DFT results

| crystal | space group | functional | V/N [Å^3/atom] | experiment |
|---|---|---|---|---|
| CrCl₂ | Pnnm, orthorhombic | DFT (r2SCAN) | 23 | volume = 23.00 Å³/atom (diffraction) |